{"formula": "AlB2-type B2Cr(10-11)", "sg": "P6/mmm, hexagonal", "case": "5.8 Å film", "xc": "TM", "remark": "doubtful: it includes the strain energy of another functional's geometry", "surface energy [J/m²]": 2.1}
{"formula": "La2NbO8Ta", "sg": "P2, monoclinic", "case": "lutetium substituting for lanthanum (Lu_La) (site 1 of 2), 1 in 4", "xc": "DD-r2SCANH", "calculated largest eigenvalue gap in the neighborhood of the Fermi level [eV]": 5.770, "calculated energy gap between occupied and unoccupied states [eV]": 5.770}
{"formula": "Ag2GeS3", "sg": "Cmc2_1, orthorhombic", "xc": "r2SCAN+rVV10", "calculated largest eigenvalue gap in the neighborhood of the Fermi level [eV]": 0.926, "calculated energy gap between occupied and unoccupied states [eV]": 0.926, "measured": "band gap 2.04 eV (powder, UV-vis diffuse reflectance)"}
{"formula": "Ta2AlC MAX phase", "sg": "P63/mmc", "case": "neutral H interstitial, 32-atom cell", "xc": "DFT-PBEsol", "maximum change in position of a host atom [angstrom]": 0.079}
{"formula": "AgGaS5Zn3", "sg": "P1", "case": "B-on-Zn substitution (site 1 of 6), 1 in every 12 substituted", "xc": "DFT-r2SCAN", "calculated largest eigenvalue gap in the neighborhood of the Fermi level [eV]": 1.431, "calculated energy gap between occupied and unoccupied states [eV]": 0.300}
{"formula": "L21 AlCu2Ti", "case": "tin substituting for aluminum (Sn_Al), 1 in 8", "xc": "mBEEF", "density of states within about 0.4 eV of the Fermi energy [states/eV per atom]": 0.433}
{"formula": "CoNi2InSb", "sg": "P-6m2", "xc": "DFT-r2SCAN", "density of states within about 0.2 eV of the Fermi energy [states/eV per atom]": 0.855}
{"formula": "Pt5SSe5Te4", "sg": "P3m1, trigonal", "case": "bismuth substituting for selenium (Bi_Se) (site 2 of 5), 1 in 15", "xc": "rVV10", "substitution energy [eV]": 0.0}
{"formula": "Al6BaPt4", "sg": "P-6m2, hexagonal", "case": "neutral aluminum-on-platinum antisite (Al_Pt) (9-fold site), 33-atom cell, from the pure elements", "xc": "DFT-HSE06", "remark": "doubtful: it includes the strain energy of another functional's geometry", "energy of formation [eV]": 3.2}
{"formula": "GeO4Sr2(010)", "sg": "Fddd, orthorhombic", "case": "5.2 Å film", "xc": "HISS", "calculated electronic band gap [eV]": 5.0}
{"formula": "FeCo2PtNi4", "sg": "P4mm", "case": "neutral Ni vacancy (next to 4 Co, 4 Ni and 4 Pt), 32-atom cell", "xc": "DFT-PBEsol", "density of states within about 0.4 eV of the Fermi energy [states/eV per atom]": 1.105, "spin polarization near EF [%]": -48.89, "net magnetic moment of the simulation cell (spin only) [μ_B]": 35.74, "maximum local spin moment [μ_B]": 2.744}
{"formula": "Cl5CsFTcTl", "sg": "Imm2, orthorhombic", "xc": "optB88-vdW", "remark": "doubtful: it includes the strain energy of another functional's geometry", "enthalpy of mixing ΔH_mix from the I4mm end members Cs2TcFCl5 and Tl2TcFCl5 [meV atom⁻¹]": 4.846}
{"formula": "N5NbTa4", "sg": "Cm, monoclinic", "case": "hafnium substituting for tantalum (Hf_Ta) (site 3 of 4), 1 in 12", "xc": "DFT-r2SCAN", "density of states within about 0.4 eV of the Fermi energy [states/eV per atom]": 0.223}
{"formula": "MgPbS3Sn", "sg": "P3m1, trigonal", "case": "germanium substituting for tin (Ge_Sn), 1 in 4", "xc": "DFT-PBEsol", "substitution energy [eV]": 0.5}
{"formula": "CsGaHg2Te4(001)", "sg": "I222, orthorhombic", "case": "4.7 Å film", "xc": "DFT-HSE06", "mean nearest-neighbor separation [angstrom]": 2.817, "geometric slab thickness excluding atomic radii [angstrom]": 3.274, "shortest nearest-neighbor distance [angstrom]": 2.650}
{"formula": "Y4In2O9", "sg": "Cm", "xc": "DFT-r2SCAN", "E_f [eV atom⁻¹]": -3.2}
{"formula": "Al4PtSi(10-10)", "sg": "R-3m, rhombohedral", "case": "6.1 Å film", "xc": "DFT-PBEsol", "density of states within about 0.2 eV of the Fermi energy [states/eV per atom]": 0.344}
{"formula": "YZn12", "sg": "C2/m, monoclinic", "case": "magnesium substituting for zinc (Mg_Zn) (site 3 of 3), 1 in 24", "xc": "DFT-r2SCAN", "density of states within about 0.4 eV of the Fermi energy [states/eV per atom]": 0.212}
{"formula": "AlTaY", "sg": "P4/nmm, tetragonal", "xc": "DFT-r2SCAN", "atomic volume [Å3/atom]": 23}
{"formula": "CoNi2Si6", "sg": "C2/m, monoclinic", "xc": "DFT-r2SCAN", "atomic volume [Å3/atom]": 13}
{"formula": "AlBi2Ga(110)", "sg": "I-42d, tetragonal", "case": "6.7 Å film", "xc": "DFT-HSE06", "calculated electronic band gap [eV]": 0.3}
{"formula": "AuBr4Cl2Cs2Cu", "sg": "I4/mmm, tetragonal", "xc": "DFT-PBEsol", "remark": "without LO-TO splitting", "highest Γ-point phonon frequency [cm^-1]": 379}
{"formula": "LiCdPSe4", "sg": "I-4", "case": "(100) surface, 9.3 Å film", "xc": "DFT-HSE06", "calculated electronic band gap [eV]": 3.0}
{"formula": "LaB2C", "sg": "R-3m", "xc": "r2SCAN+D3(BJ)-ATM+SOC", "density of states within about 0.4 eV of the Fermi energy [states/eV per atom]": 0.277}